DFT results

Crystal & Symmetry & Theory & Result & expt. \\
\hline
KOs$_{2}$O$_{6}$ & P-31m & DFT-LDA & cell volume per atom 14.3 Å³ per atom & KOs2O6 (Fd-3m): volume 14.25 Å³/atom (diffraction) \\
defect chalcopyrite manganese selenogallate & - & r²SCAN & calculated minimum direct band gap 2.02 eV & optical gap 2.5 eV (at 298 K, from a Tauc plot of absorption, on a single crystal) \\